Simulation summary

Q: What does GGA-PBEsol give for Ru5TcCr3Ge3 (space group P3m1) (remark: the magnetic order is undecided)?
A: The largest atomic moment is 1.94 μB, the magnetisation is 0.00 T, the size of the spin polarisation at Fermi level is 0.0 % and the lead of parallel spins over the best other order is -29 meV per magnetic atom.

Task: estimate the DFT code (r²SCAN) result for a crystal of Cu2O with lithium doping of 10^18 per cm³, thermally annealed at 400 °C following 600 °C growth at anion share 0 under hydrogen at 10^−1 bar (remark: hydrogen from H2 or its compound with the anion, whichever gives it the lower chemical potential).
Answer: acceptor level 0.145 eV and log10 of the compensating charge per cm³ 13.69

Task: estimate the a hybrid's calculation of manganese's light (HSE06 ΔSCF on r²SCAN+U's structure, scaled to measurement) result for ZnH4P2O4 (space group Pmma).
Answer: energy of Mn²⁺'s emission 1.82 eV

Task: estimate the r²SCAN+rVV10 result for BeAg2Cl4 (space group Fd-3m).
Answer: density 4.27 g/cm³, energy above competing phases 42 meV/atom and cohesive energy 3.29 eV/atom

Q: What does our DFT code (PBEsol) give for MoS2: monolayer MoS2 with 1 Cl and 1 H added, and 1 S removed, structure 8ea67e?
A: The energy from the start is -1.25 eV.

Q: What does VASP (PBEsol) with Borisov's relation give for Cu(0.072% Au) alloy with 120 nm grains separated by Σ5(100) twist boundaries?
A: The activation energy of the metal in the covered boundary is 1.04 eV, the solute left in the grains is 0.035 at%, the segregation energy is -0.489 eV and the log10 of the lifetime in hours is 3.17.

Task: estimate the r²SCAN+rVV10 result for In2HgS4 (001) (space group P2_1/m).
Answer: surface energy 0.14 J/m²

Q: What does r²SCAN give for K2VO6P (space group P2_1/c)?
A: The energy of formation is -2.51 eV per atom.

Task: estimate the r²SCAN+rVV10 result for KBaBiO4 (space group I4mm).
Answer: theoretical band gap 1.51 eV

Task: estimate the HSE result for Cd4SiSe6 (space group Cc).
Answer: theoretical least direct gap 1.79 eV
Experiment gives it a band gap of 1.95 eV (monoclinic).

Q: What does r²SCAN give for Al4CuCo3 (space group Im-3m) (remark: the magnetic order is undecided)?
A: The net moment is 0.25 μB per atom.

Q: What does r²SCAN give for a neutral oxygen vacancy in V2CaO6 (space group C2/m) (under oxygen-rich conditions)?
A: The defect formation energy is 4.14 eV.